Calculations on CuPtRhTa (F-43m) with r2SCAN meta-GGA yield a density of 15.36 g/cm³, a mean distance to the nearest neighbour of 2.671 Å, a lattice constant a of 6.168 Å and a mean distance from the Pt site to its 8 nearest neighbours of 2.671 Å. Calculations on Sr2CdO3 (Immm) with r2SCAN meta-GGA yield a density of 5.701 g/cm³, a mean distance to the nearest neighbour of 2.256 Å, a lattice constant a of 3.454 Å, a lattice constant b of 4.196 Å, a lattice constant c of 13.49 Å and a mean distance from the Sr site to its first shell of neighbours of 2.428 Å. With r2SCAN meta-GGA, we obtain for Al<sub>4</sub>As<sub>3</sub>Bi (P-43m) a density of 4.503 g/cm³, a mean distance to the nearest neighbour of 2.513 Å, a lattice constant a of 5.845 Å and a mean distance from the Al site to its 4 nearest neighbours of 2.533 Å. With r2SCAN meta-GGA, we obtain for CuRbTe (P-6m2) a density of 4.937 g/cm³, a mean distance to the nearest neighbour of 2.961 Å, a lattice constant a of 4.461 Å, a lattice constant c of 5.399 Å and a mean distance from the Rb site to its 12 nearest neighbours of 3.731 Å. With HSE06 hybrid DFT, we obtain for Fr<sub>2</sub>PI<sub>3</sub>Br<sub>2</sub> (Cm) a density of 4.339 g/cm³, a mean distance to the nearest neighbour of 2.934 Å, a lattice constant a of 10.55 Å, a lattice constant b of 11.97 Å, a lattice constant c of 8.087 Å and a β of the conventional cell of 130.3 °. Calculations on AuPt<sub>2</sub>La (P4/mmm) with r2SCAN meta-GGA yield a density of 15.43 g/cm³, a mean distance to the nearest neighbour of 3.003 Å, a lattice constant a of 4.338 Å, a lattice constant c of 4.153 Å and a mean distance from the Pt site to its 12 nearest neighbours of 3.024 Å. Calculations on YAlF6 (Fm-3m) (+1.5% biaxial strain in the (001) plane) with r2SCAN meta-GGA yield a density of 2.958 g/cm³, a mean distance to the nearest neighbour of 1.860 Å, a shortest distance from Al to its first shell of neighbours of 1.798 Å, a longest distance from Al to its first shell of neighbours of 1.830 Å and a strain normal to the (001) plane of -0.272 %. Calculations on TaKO<sub>3</sub> (Pm-3m) (started as P4mm) with DFT (PBEsol) yield a density of 7.032 g/cm³, a mean distance to the nearest neighbour of 2.158 Å, a lattice constant a of 3.985 Å and a shortest distance from Ta to another atom of 1.993 Å. When TaKO3 (Pm-3m) is measured, the density is 7.012 g/cm³ (cubic perovskite) and a = 3.984 Å (X-ray powder diffraction). With r2SCAN meta-GGA, we obtain for GaMn<sub>4</sub>C (I422) (remark: not the ground state; doubtful) a density of 8.270 g/cm³, a mean distance to the nearest neighbour of 2.168 Å, a lattice constant a of 5.349 Å, a lattice constant c of 4.232 Å and a mean distance from the Ga site to its 10 nearest neighbours of 2.270 Å. With r2SCAN meta-GGA, we obtain for LaRuRhP2 (I-4m2) a density of 7.512 g/cm³, a mean distance to the nearest neighbour of 2.510 Å, a lattice constant a of 3.949 Å, a lattice constant c of 11.48 Å and a mean distance from the La site to its 16 nearest neighbours of 3.359 Å. With r2SCAN meta-GGA, we obtain for CuLi (Pm-3m) a density of 4.750 g/cm³, a mean distance to the nearest neighbour of 2.520 Å, a lattice constant a of 2.910 Å and a mean distance from the Cu site to its 8 nearest neighbours of 2.520 Å. Calculations on Hf<sub>2</sub>Sc<sub>2</sub>O<sub>7</sub> (C2/m) with HSE06 hybrid DFT yield a density of 5.801 g/cm³, a mean distance to the nearest neighbour of 1.975 Å, a lattice constant a of 6.634 Å, a lattice constant b of 8.993 Å, a lattice constant c of 5.457 Å and a β of the conventional cell of 100.6 °. With r2SCAN meta-GGA, we obtain for AlNiPtTi (F-43m) a density of 9.810 g/cm³, a mean distance to the nearest neighbour of 2.624 Å, a lattice constant a of 6.060 Å and a mean distance from the Pt site to its 8 nearest neighbours of 2.624 Å. Calculations on CuAuLu<sub>2</sub>Ge<sub>2</sub> (P3m1) with DFT (PBEsol) yield a density of 11.38 g/cm³, a mean distance to the nearest neighbour of 2.650 Å, a lattice constant a of 4.297 Å, a lattice constant c of 6.898 Å and a mean distance from the Lu site to its 14 nearest neighbours of 3.092 Å. Calculations on Pb<sub>3</sub>Si<sub>3</sub>Ge<sub>2</sub> (Pmm2) with r2SCAN meta-GGA yield a density of 6.359 g/cm³, a mean distance to the nearest neighbour of 2.534 Å, a lattice constant b of 8.635 Å, a lattice constant c of 6.233 Å, a mean distance from Ge to its 4 nearest neighbours of 2.530 Å and a mean distance from Si to its 4 nearest neighbours of 2.558 Å. Calculations on Al<sub>2</sub>CuRh (Fm-3m) with r2SCAN meta-GGA yield a density of 6.953 g/cm³, a mean distance to the nearest neighbour of 2.576 Å, a lattice constant a of 5.949 Å and a mean distance from the Rh site to its 8 nearest neighbours of 2.576 Å. With r2SCAN meta-GGA, we obtain for Nb3Au (Pm-3n) (+0.5% biaxial strain in the (110) plane) a density of 11.08 g/cm³, a mean distance to the nearest neighbour of 2.685 Å, a shortest distance from Nb to its first shell of neighbours of 2.604 Å, a longest distance from Nb to its first shell of neighbours of 3.213 Å and a strain normal to the (110) plane of -0.531 %. Calculations on BeCd3Se4 (I-42m) with HSE06 hybrid DFT yield a density of 5.413 g/cm³, a mean distance to the nearest neighbour of 2.407 Å, a lattice constant a of 5.897 Å, a lattice constant c of 11.68 Å and a mean distance from the Cd site to its 4 nearest neighbours of 2.655 Å. With r2SCAN meta-GGA, we obtain for Rh<sub>2</sub>MgB<sub>2</sub> (I4/mmm) a density of 7.208 g/cm³, a mean distance to the nearest neighbour of 2.173 Å, a lattice constant a of 3.783 Å, a lattice constant c of 8.106 Å and a mean distance from the Rh site to its 4 nearest neighbours of 2.187 Å. Calculations on SbO<sub>2</sub> (C2/m) with r2SCAN+D3(BJ) yield a density of 5.827 g/cm³, a mean distance to the nearest neighbour of 1.841 Å, a lattice constant a of 11.97 Å, a lattice constant b of 3.380 Å, a lattice constant c of 10.03 Å and a β of the conventional cell of 120.3 °. Experiment gives SbO2 (phase not stated) a density of 6.64 g/cm³ (artificial, from specific gravity). Calculations on Pt<sub>3</sub>W (P4/mmm) with DFT (PBEsol) yield a density of 21.20 g/cm³, a mean distance to the nearest neighbour of 2.733 Å, a lattice constant a of 2.748 Å, a lattice constant c of 7.979 Å and a mean distance from the W site to its 12 nearest neighbours of 2.735 Å. With HSE06 hybrid DFT, we obtain for Rb<sub>2</sub>CsPF<sub>6</sub> (R3) a density of 3.358 g/cm³, a mean distance to the nearest neighbour of 2.223 Å, a lattice constant a of 7.050 Å, a lattice constant c of 15.47 Å and a mean distance from the P site to its 6 nearest neighbours of 2.068 Å. Calculations on La2AgC (R-3m) with r2SCAN meta-GGA yield a density of 6.641 g/cm³, a mean distance to the nearest neighbour of 2.813 Å, a lattice constant a of 3.812 Å, a lattice constant c of 23.71 Å and a mean distance from the La site to its 3 nearest neighbours of 2.644 Å. With DFT (PBEsol), we obtain for Pt<sub>3</sub>NiNb<sub>2</sub> (C2) a density of 15.40 g/cm³, a mean distance to the nearest neighbour of 2.739 Å, a lattice constant a of 4.778 Å, a lattice constant b of 8.322 Å, a lattice constant c of 4.769 Å and a β of the conventional cell of 109.4 °. Calculations on Be<sub>4</sub>SiC<sub>3</sub>N<sub>8</sub> (C2) with r2SCAN meta-GGA yield a density of 2.224 g/cm³, a mean distance to the nearest neighbour of 1.376 Å, a lattice constant a of 9.217 Å, a lattice constant b of 7.357 Å, a lattice constant c of 5.073 Å and a β of the conventional cell of 112.9 °. Calculations on SbGa<sub>3</sub>P<sub>3</sub>As (R3m) with r2SCAN meta-GGA yield a density of 4.481 g/cm³, a mean distance to the nearest neighbour of 2.418 Å, a lattice constant a of 3.874 Å, a lattice constant c of 42.67 Å and a mean distance from the Sb site to its 4 nearest neighbours of 2.816 Å. Calculations on Fe<sub>3</sub>Ir<sub>3</sub>CrV (P-6m2) with r2SCAN meta-GGA (remark: doubtful) yield a density of 13.28 g/cm³, a mean distance to the nearest neighbour of 2.630 Å, a lattice constant a of 5.359 Å, a lattice constant c of 4.260 Å and a mean distance from the Fe site to its 12 nearest neighbours of 2.654 Å. Calculations on Ga<sub>4</sub>SiGeS<sub>2</sub> (I-4) with HSE06 hybrid DFT yield a density of 4.186 g/cm³, a mean distance to the nearest neighbour of 2.408 Å, a lattice constant a of 5.577 Å, a lattice constant c of 11.32 Å, a mean distance from Ge to its 4 nearest neighbours of 2.417 Å and a mean distance from Si to its 4 nearest neighbours of 2.388 Å. With DFT (PBEsol), we obtain for In2GeBi2 (C2/m) a density of 8.967 g/cm³, a mean distance to the nearest neighbour of 3.029 Å, a lattice constant a of 9.274 Å, a lattice constant b of 5.417 Å, a lattice constant c of 11.21 Å and a β of the conventional cell of 108.7 °. Calculations on CrAl3Ga (R-3m) with r2SCAN meta-GGA yield a density of 3.747 g/cm³, a mean distance to the nearest neighbour of 2.440 Å, a lattice constant a of 8.005 Å, a lattice constant c of 4.855 Å, a mean distance from Ga to its 2 nearest neighbours of 2.428 Å and a mean distance from Al to its 2 nearest neighbours of 2.448 Å. Calculations on In<sub>3</sub>B<sub>2</sub>AsSb<sub>4</sub> (R3m) with r2SCAN meta-GGA yield a density of 5.749 g/cm³, a mean distance to the nearest neighbour of 2.452 Å, a lattice constant a of 4.190 Å, a lattice constant c of 52.89 Å and a mean distance from the B site to its 4 nearest neighbours of 2.429 Å. With r2SCAN meta-GGA, we obtain for ZnNiPtAl (I-4m2) a density of 11.03 g/cm³, a mean distance to the nearest neighbour of 2.600 Å, a lattice constant a of 3.879 Å, a lattice constant c of 6.926 Å and a mean distance from the Al site to its 12 nearest neighbours of 2.648 Å.